| crystal | space group | case | functional | remark | result | measured |
|---|---|---|---|---|---|---|
| MgAuZn2 | I-4m2 | (100) surface, 8.1 Å film | GGA-PBEsol | - | calculated electronic band gap 0.0 eV | - |
| tetragonal CuSi2Zr | P4/nmm, #129 | Li_Cu defect, 1 out of 8 | GGA-PBEsol | - | mean density of states in a window of roughly ±0.4 eV centred on EF 0.372 states/eV per atom | - |
| orthorhombic Al4Au3Ca2Si2 | Cmmm, #65 | (110) facet, 4.1 Å thin film | GGA-PBEsol | - | work function Φ 4.0 eV | - |
| monoclinic KSe4SiY | P21, #4 | - | evGW@r²SCAN | - | calculated electronic band gap 4.1 eV | - |
| orthorhombic Cs2SiZn | Cmcm, #63 | neutral Cu_i defect, 32-atom supercell | r²SCAN+D4 | - | calculated width of the largest electronic gap close to EF 0.431 eV; calculated E_LUMO − E_HOMO 0.431 eV | - |
| RhNi3 | P63/mmc | - | r²SCAN-L | - | mean density of states in a window of roughly ±0.2 eV centred on EF 1.474 states/eV per atom; spin polarization ratio near the Fermi energy -75.38 %; highest spin magnetic moment among all atomic sites 0.863 μ_B | - |
| tetragonal YNbO4 | I41/a | - | r²SCAN | - | calculated electronic band gap 4.3 eV | YNbO4 (C2/c): band gap = 4.4 eV (transmittance) |
| trigonal Al6Cu2NiPt | P3m1, #156 | neutral Vac_Al defect (site 3 of 6), supercell size: 30 atoms, reference: pure elements | MS1 | doubtful: it includes the strain energy of another functional's geometry | ΔEf 1.8 eV | - |